DFT-PBEsol gives GaAl3N4 in P3m1 (+0.8% uniaxial deformation along [0001]) a calculated bandgap of 3.13 eV. In experiments on Al0.75Ga0.25N (alloy, wurtzite, P63mc), the band gap is 5.25 eV (film, 300 K, deep-UV photoluminescence). MACE-MPA-0 (machine-learned potential) predicts that SrCaCu2O4 in P4/mmm (+1% biaxial strain in the (001) plane) has a strain-induced change in total energy of 2.797 meV per atom and an average in-plane stress (σxx + σyy)/2 (tensile > 0) of 3.434 GPa. DFT-PBEsol gives L12 TiAl3 an average volume per atom of 15.4 A^3/atom. DFT (LDA) gives cubic LaAlO3 (-3% uniaxial deformation along [111]) a calculated lowest direct band-gap energy E_dir of 3.322 eV. Experimentally, unstrained LaAlO3 (R-3c) has a band gap of 5.6 eV (single crystal, optical measurement).